Computed values

1. ordered PtS0.5Se1.5 in No. 6, neutral sulfur monovacancy, 24-atom cell: PBE+D3(BJ) (remark: doubtful: the average over energy may be far from the value at the Fermi level itself, and can even change the other way) density of states within about 0.4 eV of the Fermi level 0.293 states/eV per atom
2. N2 O1 Ti2 in No. 36, neutral oxygen monovacancy, 30-atom cell: r²SCAN0 calculated widest gap near the Fermi level 2.181 eV, calculated gap between filled and empty levels 2.145 eV
3. thenardite-type Ag2SO4: r²SCAN volume 13.6 Å³ per atom [lab value: volume = 13.40 Å³/atom (diffraction)]
4. 4H-Cu (0001) surface in No. 194, 6.2 Å film: PBEsol work function 4.86 eV [lab value: Cu (Fm-3m): work function = 4.48 eV (clean surface)]
5. ordered Ge0.7Si0.3 in No. 8, germanium-site phosphorus (site 1 of 7), 1 in 21: PBEsol substitution energy 0.46 eV
6. Al2 In1 N3 (1 1 0) surface in No. 36, 9.8 Å film: PBE0@PBE calculated smallest direct gap 3.505 eV
7. Co1 Ni1 Si2 in No. 26: PBE volume 12.0 Å³ per atom
8. Cd1 O4 S1 in No. 63: r²SCAN mean electron effective mass 0.44 electron masses
9. Cd5 Hg1 Se5 Te1 in No. 156: PBEsol lattice constant a 4.360 Å, lattice constant c 21.40 Å
10. Ni3 Pd1 Si4 in No. 11: PBE volume 13.0 Å³ per atom
11. Mo3S4SeTe in Cm, sheet, 1 layer: r²SCAN+D3(BJ) (remark: doubtful) electron affinity 3.86 eV
12. B11 TiAg in No. 129, silver-site gold, 1 in 16: PBEsol density of states within about 0.4 eV of the Fermi level 0.558 states/eV per atom
13. Bi1 Cu1 O1 Te1 (1 0 0) surface in No. 129, 6.0 Å film: PBEsol (remark: doubtful) density of states within about 0.2 eV of the Fermi level 0.146 states/eV per atom
14. WSiC2 in R3m: PBEsol volume 11.5 Å³ per atom
15. Mo2S2SeTe in P3m1, neutral Te vacancy, 24-atom cell, from the pure elements: MS2 (remark: doubtful: it includes the strain energy of another functional's geometry) formation energy 1.88 eV
16. ordered Zn0.5Cd0.5P2 in No. 22: PET-OMAD-S (machine-learned potential) volume 19.8 Å³ per atom
17. Al1 Ga5 Sb6 in No. 3: LAK calculated widest gap near the Fermi level 0.847 eV, calculated gap between filled and empty levels 0.847 eV
18. ordered GaTe0.5Se0.5 in No. 156, 2D sheet, 1 layer: r²SCAN+D3(BJ) (remark: doubtful) electron affinity 3.64 eV
19. Si1 Te1 Zr1 in No. 129, tellurium-site selenium, 1 in 16: PBE+D3(BJ) lattice constant a 3.706 Å, lattice constant c 8.957 Å, mean distance from the doped site to its 4 nearest neighbours 2.757 Å, change in volume per atom -0.812 %
20. B2 ScAg, neutral silver monovacancy, 32-atom cell: PBE density of states within about 0.4 eV of the Fermi level 1.044 states/eV per atom
21. Ac, (110)-oriented slab, about 10 Å thick, with La for the outermost Ac: PBEsol mean distance to the nearest neighbour 3.639 Å, height between the outermost atoms 7.129 Å, distance from a replaced site to the nearest atom of the rest of the film 3.565 Å
22. half-Heusler LuAuSn (1 1 0) surface, 7.1 Å film: r²SCAN work function 4.31 eV
23. ordered Sn0.5Ge0.25Si0.25O2 in No. 35, tin-site niobium (site 2 of 2), 1 in 8: r²SCAN net spin moment of the cell 1 μB, largest spin moment on one atom 0.451 μB
24. ordered ScIn0.5Al0.5O3 in No. 146, neutral interstitial scandium, 40-atom cell: PBEsol largest shift of a host atom 0.752 Å
25. Ga1 Se1, neutral gallium monovacancy in a sheet, 36-atom cell: PBEsol height between the outermost atoms 4.864 Å, mean outward shift of the defect site's first shell of neighbours -0.640 Å, largest shift of a host atom 1.186 Å
26. α-Ga2O3 in R-3c, (10-11) surface, 6.3 Å film: HSE06@PBE calculated smallest direct gap 3.986 eV [lab value: bulk Ga2O3 (α (corundum), R-3c): smallest direct gap = 5.3 eV]
27. In1 N2 Y1 in No. 123, neutral indium on the yttrium site, 32-atom cell: PBE mean outward shift of the defect site's first shell of neighbours -0.012 Å, largest shift of a host atom 0.064 Å
28. Pb4SnSe5 in R-3m, (010) surface, 4.3 Å film: LAK electron affinity 3.11 eV
29. Hf1 O4 Sn1 (1 0 0) surface in No. 65, 13.5 Å film: LDA electron affinity 6.35 eV
30. ordered Ge0.2Si0.8 (1 0 0) surface in No. 12, 16.9 Å film, hydrogen-capped: HSE06@PBE calculated smallest direct gap 1.556 eV
31. WS2, neutral S-on-W antisite in a sheet, 36-atom cell: PBE ionization potential 5.26 eV
32. S4 V1 W1 in No. 187: r²SCAN (remark: doubtful: it includes the strain energy of another functional's geometry) formation energy -0.98 eV per atom